First-principles data

Calculations on La2Rh3Hg in R-3m with HSE06 yield a calculated band-gap energy of 0.0 eV.
Calculations on cubic perovskite cesium lead bromide with GW (G0W0@LDA) yield a calculated band-gap energy of 2.4 eV.
With WC, we obtain for Ru₃Ni in Pmm2, orthorhombic ((001) in-plane biaxial strain of +0.75%) a calculated band-gap energy of 0.0 eV.
Calculations on MoRuIrO₆ in P3m1, trigonal ((0001) in-plane biaxial strain of -2.4%) with PBEsol+DMFT yield a calculated band-gap energy of 0.0 eV.
Calculations on RuIr8 in I4/mmm with LDA yield a calculated band-gap energy of 0.0 eV.
With rVV10, we obtain for SnTiSSe₃ in Pm, monoclinic a calculated band-gap energy of 0.0 eV.
Calculations on Os₄FeGa₅ in P4/mmm, tetragonal ((110) in-plane biaxial strain of -1.6%) with PBEsol yield a calculated band-gap energy of 0.0 eV.
Calculations on Sb₂AsTe in R3̄m, rhombohedral (same cell size and shape as Bi₂AsTe) with r2SCAN yield a calculated band-gap energy of 0.0 eV.
With HSE06, we obtain for Hf₄CAs in I4₁md, tetragonal a calculated band-gap energy of 0.0 eV.
With WC, we obtain for cesium copper tribromide in I4/mmm, tetragonal a calculated band-gap energy of 0.2 eV. Experiment gives CsCuBr3 (orthorhombic, face-sharing octahedral dimers, C2221) a band gap of 1.8 eV (powder, 300 K, diffuse reflectance UV-Vis).
Calculations on Zn₈In in I4/mmm, tetragonal with r2SCAN yield a calculated band-gap energy of 0.0 eV.
With HSE06, we obtain for Mn₂Ta₂CSi₂ in I4/mmm, tetragonal a calculated band-gap energy of 0.0 eV.
With B3LYP, we obtain for Nb₂MoO₈ in Cmm2, orthorhombic (same cell size and shape as V₂MoO₈) a calculated band-gap energy of 3.1 eV.
With HSE06@PBE, we obtain for K₄HgP₂ in R3̄m, rhombohedral (+1% (112̄0) biaxial strain, out-of-plane dimension fixed) a calculated band-gap energy of 1.5 eV.
With PBEsol, we obtain for Mg₂Cd₃SeTe₄ in I4mm, tetragonal a calculated band-gap energy of 0.0 eV.
With HSE06, we obtain for Sn₂GeTeSe₃ in P1, triclinic (P1 configuration, 42% heteroatomic pairs) a calculated band-gap energy of 0.0 eV.
With HSE12s, we obtain for TiPt₂Al in Fm3̄m, cubic a calculated band-gap energy of 0.0 eV.
With HSE06, we obtain for Ti₂Nb₂MoNi in P4mm, tetragonal a calculated band-gap energy of 0.0 eV.
With HSE06+D3(BJ), we obtain for C₈H₈Br₄ in P2₁/c, monoclinic (P = 0.5 GPa) a calculated band-gap energy of 4.5 eV.
With HSE06, we obtain for V₆WPd in Cmmm, orthorhombic a calculated band-gap energy of 0.0 eV.
Calculations on BaCdO₂ in P4/nmm, tetragonal with mTASK yield a calculated band-gap energy of 2.4 eV.
Calculations on ZrCo2Ge3 in I4/mmm (-1% biaxial strain in the (001) plane) with r2SCAN yield a calculated band-gap energy of 0.0 eV.
With rVV10, we obtain for C2HCl5 in Pnma (at 1 GPa) a calculated band-gap energy of 4.1 eV.
Calculations on ordered SnS₀.₂Se₁.₈ in P3m1, trigonal with HSE06+D3(BJ) yield a calculated band-gap energy of 1.3 eV.